Simulation summary

LMBJ run on Li2MgZnAs2 in P-4m2 finished: calculated band gap = 1.62 eV
PBEsol run on Co₂GaNi in F4̄3m finished: density of states within about 0.2 eV of the Fermi level = 1.496 states/eV per atom, mean Fermi velocity = 1.630 10⁵ m/s, spin polarisation near the Fermi level = -69.64 %, largest spin moment on one atom = 1.525 μB
PBEsol run on AsMg₂O₆Sb in Cmcm finished: formation energy = -1.95 eV per atom
PBEsol run on GeMn in P2₁3 finished: volume = 12.8 Å³ per atom
PET-OMat-S (machine-learned potential) run on TiRuFeGe in F-43m, +3% uniaxial strain along [001] finished: energy relative to the unstrained cell = 10.29 meV/atom, uniaxial stress, positive in tension = 8.217 GPa
r2SCAN+D3(BJ)-ATM run on LiO in P4₂/mnm, at p = 12 GPa (remark: without LO-TO splitting) finished: highest zone-center phonon = 895 cm⁻¹; vs experiment: LiO (P63/mmc) at ambient pressure: highest zone-centre phonon = 790 cm⁻¹ (powder, Raman)
r2SCAN run on AgNO₃ in R3̄c finished: lowest optical phonon at the zone centre (negative if imaginary) = -45.54 cm⁻¹, mean electronic relative permittivity = 3.476, long-wavelength refractive index (mean over directions) = 1.865, birefringence (extraordinary less ordinary index) = -0.383; vs experiment: AgNO3 (Pbca): refractive index = 1.729 (at 589 nm)
r2SCAN run on NiPtY₂ in P4/mmm finished: phonon-limited resistivity at 300 K = 10.9 μΩ cm
RS-DDH run on GeHf₂O₈Zr in C222 finished: calculated smallest direct gap = 6.432 eV
PBEsol run on Ti2Se in P4/nmm finished: resistivity times mean free path, ρλ (along c) = 66.70 10⁻¹⁶ Ω m²
r2SCAN run on ZnCd2C3N6 in C2/m, -1% biaxial strain in the (010) plane finished: static dielectric constant = 12.4
PBEsol run on AsCsNa₂ in R3m finished: volume = 36.2 Å³ per atom